Simulation summary

Compound; Symmetry; System; Theory; Remark; Result; measured
Ge3SiO8; Cmmm; Sb substituting for Si, 1 in 4; GGA-PBE; -; "calculated widest gap near the Fermi level 1.256 eV; calculated gap between filled and empty levels 0.000 eV"; -
Pb2ZrTiO6; I4mm; F substituting for O (site 2 of 3), 16.7% F; r²SCAN; -; "calculated widest gap near the Fermi level 2.901 eV; calculated gap between filled and empty levels 0.000 eV"; -
ZrTiGe2Si2; C2; (100) surface, 6.5 Å film; LDA; -; work function 4.12 eV; -
orthorhombic arsenic; -; 2D sheet, layer count 3; PBE+D3; -; calculated smallest direct gap 0.191 eV; bulk As (Cmce): band gap = 0.29 eV (quoted from a scanning tunnelling study)
(11-20)-oriented rhombohedral V₂MnCoSb₂ surface; #160; slab thickness = 6.2 Å; GGA-PBE; doubtful; work function 4.30 eV; -
tetragonal PbSnO₂; #99; 2D sheet, layer count 2; LDA; -; cleavage energy 0.60 J/m2; -
(0 1 0)-oriented orthorhombic GeSiO₄ surface; #65; slab thickness = 12.3 Å; GGA-PBE; -; electron affinity 5.39 eV; -
erniggliite (Tl₂As₂SnS₆); -; neutral antisite S on the Tl sublattice, 33-atom simulation cell; r²SCAN; -; calculated gap between filled and empty levels 0.570 eV; -
monoclinic InGa₆AlN₈; #6; C substitutional on N (site 6 of 8), with 12.5% carbon; GGA-PBE; doubtful; "net spin moment of the cell 0.195 μB; largest spin moment on one atom 0.089 μB"; -
(1 1 0)-oriented CsCl-type ScRu surface; -; slab thickness = 13.4 Å; GGA-PBE; -; work function 4.13 eV; -
rhombohedral Co₈GeSi₇; #146; -; PET-OMat-S (machine-learned potential); -; elastic constant C44 106.0 GPa; -
(1 1 0)-oriented zinc-blende beryllium monosulfide surface; #216; slab thickness = 20.7 Å; r²SCAN; -; "mean distance to the nearest neighbour 2.087 Å; distance between the film's outermost nuclei 19.14 Å; shortest distance between two atoms 2.019 Å"; -